formula  symmetry  experiment  method  elastic stiffness constant C33 [GPa]  elastic stiffness constant C44 [GPa]  elastic stiffness constant C66 [GPa]
A-lanthana  -  -  AM05  130  61.4  41.9
hcp technetium  -  -  optB88-vdW  543  125  129
NaVSi2O6  C2/c  -  HSE06+D3  295  70.4  102
marcasite-type FeSe2  Pnnm  -  r²SCANh  233  79.8  118
KF (potassium fluoride)  Fm-3m  C44 = 12.32 GPa (single crystal, 300 K)  PBE0  65.5  14.0  14.0
Pb5Ge3O11 (lead germanate)  P3  C33 = 94.2 GPa (298 K, ultrasonic), C44 = 22.4 GPa (298 K, ultrasonic pulse superposition), C66 = 21.3 GPa (298 K, ultrasonic pulse superposition)  HSE06+D3  94.8  22.2  22.7
YB6 (yttrium hexaboride)  Pm-3m  -  vdW-DF3-opt2  468  32.9  32.9
LaRu4Sb12  Im-3  -  rev-vdW-DF2  196  39.3  39.3